Computed values

* CsMg3CdBi3 (Pmm2): PBEsol mean atomic volume 32.8 Å^3/atom
* chalcopyrite silver gallium sulfide, +1.6% isotropic strain within the (110) plane: PBEsol (remark: doubtful: two programs disagree under PBEsol) strain energy per atom 3.590 meV/atom
* TiNb3Ga4 (Pmm2): HSE06 mean atomic volume 16.3 Å^3/atom
* HfFe2In (P4/mmm): r²SCAN+SOC calculated bandgap 0.00 eV
* CaCu3PdZn2 (Fmm2): r²SCAN calculated bandgap 0.00 eV
* Re2MoTe6 (C2/m), at a pressure of 2 GPa: optB88-vdW DOS within ~0.2 eV of EF 0.569 states/eV per atom
* C6H5NO3 (P21/m): HSE06+D3 mean atomic volume 9.9 Å^3/atom [lab value: volume 9.91 Å³/atom (125 K, diffraction)]
* Ag3InAl2Se6 (I-4): HSE06 calculated direct band gap 1.795 eV
* Na3BiAs6Se12 (P-3): HSE06 calculated bandgap 1.93 eV
* Cr2PdTe6 (P-31m), uniaxially strained by +0.5% along [11-20]: rev-vdW-DF2 net magnetic moment μ 0.56 Bohr magnetons per atom
* BaGeF (R-3m): r²SCAN+D3(BJ) DOS within ~0.2 eV of EF 0.096 states/eV per atom
* Mo2Ga2C (P63/mmc): r²SCAN mean atomic volume 14.5 Å^3/atom
* TlHgF3 (Pm-3m): WC calculated bandgap 1.26 eV
* W7Co6 (R-3m): PET-OMAD-S (machine-learned potential) mean atomic volume 12.9 Å^3/atom
* monoclinic fergusonite lutetium niobate, uniaxially strained by +1% along [010]: HSE12s+SOC calculated direct band gap 5.742 eV, orientationally averaged effective hole mass (harmonic average) 1.685 mₑ, strain energy per atom 0.779 meV/atom, longitudinal stress in uniaxial tension (+) or compression (−) 2.115 GPa
* Ir3Ni2 (R-3m): PBEsol+DMFT calculated bandgap 0.00 eV